Calculated properties

r2SCAN + Kubo-Greenwood on PBEsol geometries predicts that randomly distributed Al_Zr substitutional defects in tetragonal Al₃Zr (I4/mmm, tetragonal) (D0_23 structure, 12.0 defects per 100 lattice sites, i.e. 48% of the Zr sublattice, static lattice, orientationally averaged) (remark: not checked against measurements) has a residual electrical resistivity of 76.3 μΩ-cm and a residual electrical resistivity normalized by defect concentration of 6.3 μΩ cm per % of sites.
LAK on r2SCAN geometries predicts that an O atom (bonded to 2 In and 1 Ga at 1.83 to 2.15 Å) in InGaZnO₄ in a low-density amorphous state at 5.53 g/cm³ (pristine, quenched model 8) (remark: such values missed their lab check; a learned potential made the glass) has a C_Q (e²qQ/h) of ¹⁷O of 3.90 MHz.
LAK gives TaN(001)/a-HfO₂/TaN(001) stack with an interstitial O (at interface 1, 6.6 Å from the electrode's outer plane, in amorphous HfO₂, 8.0×10¹³ per cm²) (remark: one site in one model; the defect moves or rebonds away from this site; includes a wider rearrangement of the stack; only one void was searched; not checked against measurements) an E^f at E_F of the metal electrode, vs. O₂ molecules of -3.93 eV.
r2SCAN+rVV10 predicts that the etch step (*Si)2(*SiF)Si• + COF2(g) → (*Si)2(*SiF)SiF + COF(g) (the dangling bond taking F from COF2) on Si(100)-(2×1):F with one F on each dimer atom (surface unit cell of 1.18 nm²) (remark: not checked against measurements) has an energy of adsorption before the reaction step (negative if bound) of -0.43 eV, a ΔE_rxn (separated reactants → separated products) of -0.41 eV, a reaction energy from the separated reactants to the adsorbed products, before desorption of -0.79 eV and a desorption energy of the volatile product of 0.37 eV.
Experimentally, Pd3Bi (Pmma) has a = 9.393, b = 5.752, c = 4.954 Å (cell quoted from ICSD entry 58839, on the paper's own axes). r2SCAN meta-GGA gives orthorhombic Pd₃Bi (Pmma, orthorhombic) (with a the longest axis and c the shortest) a lattice constant a of 9.486 Å, a length of lattice vector b of 5.803 Å and a length of lattice vector c of 5.023 Å.
r2SCAN meta-GGA predicts that a Ga atom (bonded to 4 O at 1.79 to 1.89 Å) in amorphous In-Ga-Zn-O (In:Ga:Zn = 1:1:2) (pristine, quenched model 2) (remark: such values missed their lab check; a learned potential made the glass; the sign means little, as η is near 1) has a ⁷¹Ga quadrupolar coupling constant C_Q of -16.7 MHz and an EFG asymmetry parameter η of 0.98.
ωB97M-V//ωB97X-D3(BJ) predicts that gaseous Se(SH) (name: (sulfanyl)selenium) has a Se 4p weight in the hole orbital created by vertical ionization of 92 % and a root-mean-square orbital radius r_rms of the electron removed by vertical ionization of 1.5 Å.
PBE0-D3(BJ)//ωB97X-D3(BJ) gives electron-impact dissociative attachment of SiF₂(SH) gas forming SiF(SH) and F⁻ (remark: not checked against measurements) a reaction threshold energy from thermochemistry at 0 K of 1.41 eV.
ωB97M-V without VV10//ωB97X-D3(BJ) gives gaseous Rh(CO)(PF3) (name: carbonyl(trifluorophosphine)rhodium) (remark: not checked against measurements) a mean electronic polarisability at zero frequency of 11.2 Å3.
transition-state theory on rev-vdW-DF2//r2SCAN+rVV10 gives bis(cyclopentadienyl)ruthenium adsorbed on amorphous Al2O3 with 7.2 OH per nm² (1.11 nm² cell) (remark: not checked against measurements; one patch of a glass that a learned potential made; the slab has a lower form) an Arrhenius activation energy for molecular desorption (250 °C) of 0.66 eV, a common logarithm of k_des in s⁻¹ for the molecularly adsorbed species leaving intact at 150 °C of 8.5, a common logarithm of k_des in s⁻¹ for the molecularly adsorbed species leaving intact at 250 °C of 10.0, a common logarithm of k_des in s⁻¹ for the molecularly adsorbed species leaving intact at 350 °C of 11.0 and a common logarithm of k_des in s⁻¹ for the molecularly adsorbed species leaving intact at 450 °C of 11.7.
HSE06 on r2SCAN geometries gives a Zn atom (neighbours O at 1.92, 1.93 and 1.96 Å; H at 1.64 Å; nearest metal Ga at 2.99 Å; 1.64 Å from the defect) at interstitial H (charge -1; as H on metal; nearest metals Zn at 1.6 Å, In at 1.8 Å, In at 3.2 Å, In at 3.4 Å and Ga at 3.5 Å) in amorphous In-Ga-Zn oxide (In:Ga:Zn = 2:1:1) (remark: such values missed their lab check; a learned potential made the glass; usually not the lowest form at this charge; includes a lasting rearrangement of the glass) a ⁶⁷Zn NMR quadrupolar coupling parameter C_Q of 11.4 MHz and an EFG asymmetry parameter η of 0.81.
optB88-vdW//rev-vdW-DF2 predicts that the elementary step SiCl₃* → SiCl₂* + Cl* on the Si-terminated (011) surface of IrSi (axes b < a < c) (remark: not checked against measurements) has a reaction energy with each species adsorbed separately of -0.65 eV.
HSE06 hybrid DFT predicts that a Mg interstitial in ferroelectric LiTaO₃ (R3c, rhombohedral) (remark: a lower state may be missing; the guest may have taken a host atom's site; a further charge may be stable; this method missed its lab check) has a highest thermodynamically stable charge state of 2 e.
rev-vdW-DF2 predicts that the reaction H2* + Cl* → HCl* + H* on Mo/Si-terminated tetragonal MoSi2(110) has a H–H distance at the transition state (breaking bond) of 1.67 Å, a length of the forming H-Cl bond in the transition state of 1.36 Å, a magnitude of the imaginary vibrational wavenumber at the saddle point, slab kept rigid of 25 cm-1, a net atomic Bader charges summed over the adsorbate in the transition state of -0.43 e and a zero-point energy correction to the forward activation energy of -0.06 eV.
PBEsol (partly with r2SCAN force constants) + T-matrix and Boltzmann transport gives Sn on Si's site in β-Si3N4 (P63/m) (charge -2, Sn relaxed off the site, like an interstitial beside a vacancy, no free-carrier scattering, 1e20 defects/cm³) (remark: the same calculation in r2SCAN missed its lab check on dopants that give free carriers; the defect's scattering is probably a little low; this method makes the pure crystal's conductivity far too high) a defect contribution to the mean phonon scattering rate at 2 THz of 5.6 ns⁻¹, a defect contribution to the mean phonon scattering rate at 3 THz of 330 ns⁻¹, a defect contribution to the mean phonon scattering rate at 4 THz of 72 ns⁻¹, a defect contribution to the mean phonon scattering rate at 6 THz of 160 ns⁻¹, a defect contribution to the mean phonon scattering rate at 8 THz of 210 ns⁻¹ and a defect contribution to the mean phonon scattering rate at 12 THz of 160 ns⁻¹.
B2GP-PLYP-D3(BJ)//ωB97X-D3(BJ) gives gaseous GeMe2F (name: fluorodimethylgermanium) (remark: not checked against measurements) a vertical ionization potential of 8.14 eV, an adiabatic ionisation energy of 7.00 eV, a vertical EA of 0.99 eV, an EA_adiab of 1.70 eV and an anion VDE of 2.22 eV.
r2SCAN on r2SCAN+rVV10 geometries predicts that an O atom (bonded to 2 O) of intact adsorbed O3 on (2×1)-reconstructed Si₀.₅Ge₀.₅(100) with each dimer atom capped by a single H (surface coverage 0.82 nm⁻²) (remark: one random arrangement of the alloy; at best metastable, as a reacted form is lower; a bond of the surface opens) has a ground-state partial charge on O from Bader analysis of -0.04 e.
HSE06 on r2SCAN geometries gives an O atom (bonded to 1 In, 2 Ga and 1 Zn; 2.97 Å from the defect) at an O vacancy holding one H (charge -1; as H on metal; the missing O was bonded to 1 In, 1 Ga and 2 Zn; nearest metals In at 1.4 Å, In at 2.1 Å, In at 2.1 Å, Zn at 3.0 Å and Ga at 3.4 Å) in amorphous In-Ga-Zn-O (In:Ga:Zn = 4:2:3) (remark: such values missed their lab check; a learned potential made the glass; metals trap two of the electrons, and in HSE06 such forms are almost never as stable as charge +1) a C_Q (e²qQ/h) of ¹⁷O of 2.89 MHz.
BEEF-vdW on rev-vdW-DF2 geometries predicts that an ordered monolayer of the phosphonic acid C10H6F17O3P (R-PO(OH)2 → RPO3H* + ½ H2, R = 1H,1H,2H,2H-perfluorodecyl) on bare W(110) substrate (1-molecule cell, 3.54 molecules/nm²) (remark: this kind of calculation missed its lab check; such changes were mostly too negative) has a work function change upon coating of -0.04 eV.
r2SCAN meta-GGA gives Si on Hf's site next to a vacancy of Zr in HfZrO4 (Pc) (polar orthorhombic phase, Hf and Zr in alternate (001) planes, charge -4, C1 symmetry) an average distance between the defect Si atom and 2 neighboring O atoms of 1.607 Å and a total spin magnetic moment of 0 μ_B.
ωB97X-D3(BJ) predicts that gaseous SnCl3(NC4H8)⁻ (doublet, anion of: trichloro(pyrrolidino)tin) has a maximum Hirshfeld net spin (α − β) at any one chlorine centre of 0.20 and a Hirshfeld spin population on the pyrrolidino ligand of 0.05.
transition-state theory on optB88-vdW//r2SCAN+rVV10 predicts that the reaction Si-H* + SiMe3(NMe2) → Si-SiMe3* + HNMe2 (SiMe3(NMe2) = (dimethylamino)trimethylsilane) on (101) face of α-cristobalite (SiO₂) bearing 4.9 silicon–hydrogen bonds per square nanometer (1.63 nm² supercell, gas pressure 10 Pa) (remark: r2SCAN+rVV10 missed its lab check on sticking probabilities; with estimated vibrations) has a log₁₀ of the net reaction rate per surface site (s⁻¹) at 150 °C, side reactions ignored of -19.2, a log₁₀ of the net reaction rate per surface site (s⁻¹) at 250 °C, side reactions ignored of -16.1, a log₁₀ of the net reaction rate per surface site (s⁻¹) at 350 °C, side reactions ignored of -14.0 and a log₁₀ of the net reaction rate per surface site (s⁻¹) at 450 °C, side reactions ignored of -12.4.
transition-state theory on optB88-vdW//r2SCAN+rVV10 predicts that the reaction C4H12NOSi* + H2O → C4H13NOSi + OH* at a full inhibitor layer of bis(dimethylamino)dimethylsilane (bound by SiMe2(NMe2)2 + H* → SiC4H12N* + C2H7N; 2.3 per nm²) on hydroxylated m-ZrO₂(1̄11) slab carrying 4.5 bridging OH per nm² (1.33 nm² supercell, gas pressure 10 Pa) (remark: r2SCAN+rVV10 missed its lab check on layers' densities and losses; a higher saddle may lie on the way) has a log₁₀ of the net reaction rate per surface site (s⁻¹) at 150 °C, side reactions ignored of -6.2, a log₁₀ of the net reaction rate per surface site (s⁻¹) at 250 °C, side reactions ignored of -4.5, a log₁₀ of the net reaction rate per surface site (s⁻¹) at 350 °C, side reactions ignored of -3.7 and a log₁₀ of the net reaction rate per surface site (s⁻¹) at 450 °C, side reactions ignored of -3.1.
PW6B95-D3(BJ)//ωB97X-D3(BJ) gives the abstraction SnCl₄(g) + H(g) → SnCl₃(g) + HCl(g) an enthalpy of reaction at 298 K of -91.5 kJ/mol.